| Compound | Space group | Theory | Result | measured |
|---|---|---|---|---|
| ScLi3F6 | P-3c1 | DFT-r2SCAN | conduction-band effective mass 13.00 m_0 | - |
| Bi24B2O39 | P1 | DFT-r2SCAN | 6s orbital population per Bi atom (occupied states) 1.7; VBM-referenced center of mass of the occupied Bi 6s partial DOS -8.39 eV; 6p orbital population per Bi atom (occupied states) 1.4; VBM-referenced center of mass of the occupied Bi 6p partial DOS -3.53 eV; 2p orbital population per B atom (occupied states) 1.0; VBM-referenced center of mass of the occupied B 2p partial DOS -4.44 eV | - |
| C12H12F6N4Si | P-1 | r2SCAN + SOC | spin-splitting energy ΔE (VB) 0.00 meV; valence-band spin-splitting coefficient α 0.00 eV Å; conduction-band spin splitting 0.00 meV; conduction-band spin-splitting coefficient α 0.00 eV Å | - |
| Y4Ge7 | C2221 | DFT-r2SCAN | B0 79 GPa | - |
| V2Co2MgO8 | C2/m | r2SCAN+U | V/N 11.0 Å³/atom | - |
| Cd2HgMgS4 | I-42m | r2SCAN+rVV10 | me* (DOS) 0.18 m_0; effective density of states in the conduction band at 300 K 2e+18 cm^-3; energy of the next conduction band above the lowest one 2.22 eV; hole eff. mass 1.0 m_0; effective hole mass for density of states calculations 1.8 m_0; hole effective density of states (Nv) at 300 K 6.2e+19 cm^-3 | - |
| Ti4CrAu3 | P4/mmm | DFT-r2SCAN | Drude plasma frequency 3.86 eV; Fermi-surface rms average of vF 3.79 ×10⁵ m/s; interconnect figure of merit ρλ 13.5 ×10⁻¹⁶ Ω m²; lowest plasma frequency ωp 1.56 eV; ωp,max 4.60 eV; ρ × λ (best axis) 9.62 ×10⁻¹⁶ Ω m² | - |
| Zn6Zr6N | Fd-3m | DFT-r2SCAN | local magnetic moment on Zr 0.07 Bohr magnetons | - |
| IrMoSi | Pnma | DFT-r2SCAN | avg. spin mag. moment per Mo (own + induced) 0.80 Bohr magnetons | - |
| IrAgNaF6 | P-31c | DFT-HSE06 | calculated smallest valence-to-conduction band separation at the same k-point 1.75 eV | - |
| Mo2Sr3N6 | Imm2 | r2SCAN shifted to the HSE06 gap | calculated E_onset − Eg 0.37 eV; direct-transition absorption onset at α = 10 × 10⁴ cm⁻¹ 2.90 eV; absorption coefficient at 589 nm from direct transitions 0.00 per μm; theoretical maximum power conversion efficiency of a 0.5 μm thick solar cell from direct absorption 12.4 % | - |
| Pd2Y5As | I4/mcm | DFT-r2SCAN | 4d orbital population per Y atom (occupied states) 2.0; mean energy of the filled yttrium 4d states measured from the Fermi level -1.90 eV; 4d orbital population per Pd atom (occupied states) 9.2; mean energy of the filled palladium 4d states measured from the Fermi level -3.67 eV; 4s orbital population per As atom (occupied states) 1.6; mean energy of the filled arsenic 4s states measured from the Fermi level -11.16 eV | - |
| C2H8CdN4O8Re2S2 | P-1 | r2SCAN+rVV10 | V/N 12.2 Å³/atom | volume = 12.76 Å³/atom (292 K, diffraction) |
| In4TiSc3 | P4/mmm | DFT-r2SCAN | net magnetization 0.038 T; spin polarization of the density of states at the Fermi level 36 % | - |
| ScSb3Te6 | R-3m | GW (G₀W₀@r2SCAN) | calculated smallest valence-to-conduction band separation at the same k-point 1.25 eV; spectral weight of the quasiparticle peak at the VBM 0.75; Z_CBM 0.73; calculated band gap with SOC 1.07 eV; calculated minimum direct band gap with spin-orbit coupling 1.14 eV | - |
| WVB3 | Cmcm | DFT-r2SCAN | density of states at the Fermi level with spin-orbit coupling 0.36 per eV per atom; E_coh (SOC) 6.75 eV atom⁻¹ | - |
| AgBF4Cl | P4/nmm | DFT-r2SCAN | max. atomic-sphere spin moment ms 0.18 Bohr magnetons | - |
| Co2NiSrF8 | P2/m | r2SCAN+U | electron effective mass m* parallel to the reciprocal axis a* 23 m_0 | - |
| TaCsPS6 | P2_1/c | r2SCAN+rVV10 | me* along b 7.2 m_0; electron effective mass me* at 24° from a 9.4 m_0; electron effective mass at 5° from [101] 27 m_0 | - |
| Al8ScLa3 | R3m | DFT-r2SCAN | formation energy from the elements -0.50 eV atom⁻¹ | - |
| AlMg6S8 | Fm-3m | DFT-r2SCAN | R(450 nm) 13 %; R(550 nm) 10 %; R(633 nm) 8 %; R(650 nm) 7 % | - |
| TaHfGe | Pnma | DFT-r2SCAN | R(450 nm) 45 %; R(550 nm) 49 %; R(633 nm) 52 %; R(650 nm) 52 % | - |
| GaBrCl | C2/m | r2SCAN+rVV10 | ΔE(VB1–VB2) 0.16 eV | - |
| Ba2Mg6Al | C2/m | DFT-r2SCAN | V/N 29.7 Å³/atom | - |
| PaCrO4 | Pbcn | r2SCAN+U | net spin moment 0.00 μB/atom | - |
| Ag9ZnGa2 | P4/mmm | DFT-r2SCAN | bare conduction-electron plasma energy Ep 7.50 eV; smallest principal Drude plasma energy ħω_p 7.09 eV; Q_LSP (−ε′/ε″) at 633 nm 3.0; αs (opaque sample) 14 %; visible light transmittance of a 10 nm film 40 %; hyperbolic bandwidth 0.00 eV | - |
| IrNi9Mn2 | P4/mmm | DFT-r2SCAN | Drude plasma frequency 5.44 eV; Fermi-surface rms average of vF 4.52 ×10⁵ m/s; interconnect figure of merit ρλ 9.46 ×10⁻¹⁶ Ω m²; lowest plasma frequency ωp 5.03 eV; ωp,max 5.63 eV; ρ × λ (best axis) 8.19 ×10⁻¹⁶ Ω m² | - |
| PbLiI3 | P2_1/m | r2SCAN+rVV10 | formation energy from the elements -0.97 eV atom⁻¹ | - |
| MoSrON2 | P2_1/c | r2SCAN shifted to the HSE06 gap | calculated E_onset − Eg 0.28 eV; direct-transition absorption onset at α = 10 × 10⁴ cm⁻¹ 2.85 eV; absorption coefficient at 589 nm from direct transitions 3.7 per μm; theoretical maximum power conversion efficiency of a 0.5 μm thick solar cell from direct absorption 25.3 % | - |
| Cs2Pb(NO3)2Cl2 | I41/amd | DFT-r2SCAN | ΔE(VB1–VB2) 0.00 eV | - |
| Na2UF6 | P-3 | r2SCAN+U | average volume of sodium atoms by Bader partitioning 8.4 Å³; average volume of uranium atoms by Bader partitioning 15.0 Å³; average volume of fluorine atoms by Bader partitioning 13.8 Å³ | - |
| ZnMoZrHf | P4mm | DFT-r2SCAN | ε″ (interband, 3 eV) 24; ε″ (interband, 5 eV) 10 | - |